Simulation summary

Q: What does vdW-DF give for L12 triiron aluminide (Pm-3m, #221)?
A: The volume is 12.7 A^3/atom.

Task: estimate the CHGNet 0.3.0 (machine-learned potential) result for rhombohedral Mo6SbS8 (R-3, #148).
Answer: volume 18.9 A^3/atom

Q: What does PBE give for monoclinic Zn4Cd2PbSnTe8 (Pm, #6)?
A: The volume is 33.9 A^3/atom.

Q: What does MACE-MPA-0 (machine-learned potential) give for ilmenite TiFeO3 (R-3)?
A: The volume is 11.1 A^3/atom.
When it is measured, the volume is 10.53 Å³/atom (diffraction).

Task: estimate the EAM (force field) result for FeCoPtNi (Pm) (-2.25% uniaxial strain along [100]).
Answer: volume 11.7 A^3/atom

Q: What does Stillinger-Weber (force field) give for orthorhombic ZnCd3S3Se (Ima2, #46)?
A: The volume is 24.3 A^3/atom.

Q: What does PET-OMAD-S (machine-learned potential) give for monoclinic In2PdPt (C2/m, #12)?
A: The volume is 17.8 A^3/atom.

Task: estimate the GFN1-xTB (tight binding) result for brookite TiO2 (Pbca) (-1.5% biaxial strain in the (001) plane).
Answer: volume 9.4 A^3/atom
In the lab, unstrained TiO2 (Pbca) shows a volume of 10.72 Å³/atom (diffraction).